Simulation summary

FrRbAg₂Te₂ [#164], +1.12% shear strain between [11-20] and [1-100] | mTASK | calculated band gap Eg: 1.60 eV
KAgZrF₆ [#149], at 10 GPa | r2SCAN+rVV10 | calculated band gap Eg: 3.28 eV
InGaAs₂ [#65] | B1WC | calculated band gap Eg: 0.69 eV; vs experiment: Ga0.5In0.5As (alloy, F-43m): band gap = 0.72 eV (polycrystal, 300 K, direct, n = 5e16 to 2.5e18 cm-3, photoconductivity)
Zn₄SSe₃ [#215], at 4 GPa | HSE06 hybrid DFT | calculated band gap Eg: 2.83 eV
rock-salt CaO [Fm-3m] | DD-RSH-CAM | calculated band gap Eg: 6.98 eV; vs experiment: band gap = 7.0 eV
CaPbMo₂O₈ [#82] | DFT-LDA | calculated band gap Eg: 2.28 eV
CsKRb2Li4Te4 [I4mm], +1.5% biaxial strain in the (001) plane | HLE16 | calculated band gap Eg: 3.65 eV
chalcopyrite AgAlSe₂ [#122] | SCAN | calculated band gap Eg: 1.70 eV; vs experiment: band gap = 2.55 eV (chalcopyrite)
AlY₂LuO₆ [#156] | HSE06 hybrid DFT | calculated band gap Eg: 4.81 eV
CuHg2GaSe4 [I-4], +2.25% shear strain between [110] and [001] | HISS+SOC | calculated band gap Eg: 0.83 eV
tetragonal double perovskite Sr₂ZnWO₆ | HLE16 | calculated band gap Eg: 3.16 eV
TaNbBi₂ [#25] | r2SCAN meta-GGA | calculated band gap Eg: 0.00 eV
Y₆In₃PN₂ [#12], on the lattice of Sc6In3PN2 | r2SCAN+SOC | calculated band gap Eg: 0.00 eV
FeCo₂NiB₂ [#42] | DFT-LDA | calculated band gap Eg: 0.00 eV
SrCdAg₅ [#119] | HSE12s | calculated band gap Eg: 0.00 eV
V₂O₅ [#2], +2% uniaxial strain along [100], other dimensions held | DD-r2SCANH | calculated band gap Eg: 3.88 eV; vs experiment: unstrained V2O5 (Pmmn): band gap = 2.3 eV
Si₃Sn [#12] | r2SCAN meta-GGA (remark: doubtful: so small a gap may close between the k-points) | calculated band gap Eg: 0.08 eV
Ga₃Al₂P₃As₂ [#44], on the lattice of In3Al2P3As2 | r2SCAN meta-GGA | calculated band gap Eg: 1.07 eV
GaAl₃N₄ [#160] | vdW-DF3-opt1 | calculated band gap Eg: 3.03 eV; vs experiment: Al0.75Ga0.25N (alloy, wurtzite, P63mc): band gap = 5.25 eV (film, 300 K, deep-UV photoluminescence)
Ni5SbTe2 [I4/mmm] | HISS | calculated band gap Eg: 0.00 eV
FeAl₃ [#136], on the lattice of FeIn3 | HSE06 hybrid DFT | calculated band gap Eg: 0.84 eV
CdZn₄Se₄Te [#44] | vdW-DF-cx | calculated band gap Eg: 0.50 eV
LuZr₃ [#187] | mBEEF | calculated band gap Eg: 0.00 eV
CuSnAsSe [#160], on the lattice of CuGeAsSe | HSE06 hybrid DFT (remark: doubtful) | calculated band gap Eg: 0.45 eV
K2HfCl2I4 [C2/m], +2.4% uniaxial strain along [001], other dimensions held | evGW@r2SCAN | calculated band gap Eg: 5.11 eV
CuHgTlTe₃ [#8], on the lattice of CuHgInTe3 | SCAN+rVV10 | calculated band gap Eg: 0.00 eV
NbVPt8 [Cmmm] | PBEsol+DMFT | calculated band gap Eg: 0.00 eV
LuHfZr₂ [#65], on the lattice of ScHfZr2 | WC | calculated band gap Eg: 0.00 eV
MgCdS₂ [#156], -1% uniaxial strain along [1-100] | DFT (PBEsol) | calculated band gap Eg: 1.84 eV
Na₂Bi₂O₂SSe [#99], +1.5% uniaxial strain along [001] | DFT (PBEsol) | calculated band gap Eg: 0.92 eV
GaAlBNAs₂ [#8] | HSE06 hybrid DFT | calculated band gap Eg: 0.00 eV
GeSi₁₀C [#156], +0.75% biaxial strain in the (11-20) plane | GFN1-xTB (tight binding) | calculated band gap Eg: 0.00 eV